YScPd2 (Fm-3m) was studied in HSE06 hybrid DFT, where its calculated energy band gap equals 0.00 eV.
Within HSE06+D3(BJ), MgAu₂F₈ (C2/m, no. 12) (under biaxial strain of -4.5% in the (001) plane, other dimensions fixed) is found to have a calculated energy band gap of 4.04 eV.
Within HSE06 hybrid DFT, Ba₄Sb₂O (I4mm, no. 107) is found to have a calculated energy band gap of 1.19 eV.
Hf₂Ti₂O (P4/mmm, no. 123) was studied in r2SCAN meta-GGA, where its calculated energy band gap equals 0.00 eV.
Within HISS, LaH2Br (R-3m) (at 1.5 GPa) is found to have a calculated energy band gap of 3.63 eV.
Within HSE06+D3, AgNCO (Cmcm, no. 63) (remark: doubtful: it relaxed to a cell whose proportions differ from the given one's by over 8%) is found to have a calculated energy band gap of 3.58 eV. In experiments on AgNCO (Cmcm), the optical gap is 4.0 eV (optical).
CsRbCaF₄ (I4mm, no. 107) was studied in HLE17, where its calculated energy band gap equals 8.12 eV.
Au₅GeSb (P4/mmm, no. 123) was studied in GGA-PBEsol, where its calculated energy band gap equals 0.00 eV.
AuInPd2 (P4/mmm) was studied in HSE06 hybrid DFT, where its calculated energy band gap equals 0.00 eV.
hafnium trisulphide (HfS₃) (P2₁/m, no. 11) (+5.4% shear, axes [100] and [010]) was studied in HSE06+D3, where its calculated energy band gap equals 1.70 eV. Measurements on unstrained HfS3 (ZrSe3 type, P21/m) find an optical gap of 2.8 eV (optical absorption).
Within HSE06 hybrid DFT, Sn₃GeSe₄ (Pm, no. 6) (uniaxial strain ε = -1.5% along [010]) is found to have a calculated energy band gap of 0.84 eV.
Within optB88-vdW, GeSiC (Imm2) (remark: doubtful: so small a gap may close between the k-points) is found to have a calculated energy band gap of 0.03 eV.
zinc-blende CdS (F-43m) was studied in DD-r²SCANH, where its calculated energy band gap equals 2.60 eV. Measurements on it find a band gap of 2.5 eV (cubic, direct).
Within mBEEF, Ba₂LaNbO₆ (R-3, no. 148) is found to have a calculated energy band gap of 3.75 eV.
gallium monophosphide (GaP) (P6₃/mmc, no. 194) (at 2 GPa) was studied in HSE12s, where its calculated energy band gap equals 0.00 eV. As measured, GaP (F-43m) has a band gap of 2.2 eV (p-type).
Within SCAN0, In2Ga2AlP5 (I-4m2) is found to have a calculated energy band gap of 3.07 eV.
Within HSEsol, scandium monoantimonide (ScSb) (P6₃/mmc, no. 194) (at 2 GPa) is found to have a calculated energy band gap of 0.00 eV.
ilmenite-type zinc metasilicate was studied in DFT-LDA, where its calculated energy band gap equals 3.87 eV.
Sc2VZn (P4/mmm) (on the lattice of Sc2NbZn) was studied in GGA-PBEsol, where its calculated energy band gap equals 0.00 eV.
Within GGA-PBEsol, cubic barium difluoride (Fm-3m, no. 225) (relaxed from the fluorite structure) is found to have a calculated energy band gap of 6.83 eV. Experiment gives it a band gap of 10.59 eV (fluorite, low temperature).
lanthanum(II) bromide (LaBr₂) (R3m, no. 160) (under biaxial strain of +2.4% in the (0001) plane, other dimensions fixed) was studied in optB88-vdW, where its calculated energy band gap equals 0.00 eV.
Within HSE06 hybrid DFT, HfPt₂S₄Se₂ (P-3m1, no. 164) is found to have a calculated energy band gap of 1.23 eV.
Within GGA-PBEsol, ZrTiMn₄ (F-43m, no. 216) is found to have a calculated energy band gap of 0.00 eV.
SbAsBi₆ (R3m, no. 160) was studied in HSE06 hybrid DFT, where its calculated energy band gap equals 0.00 eV.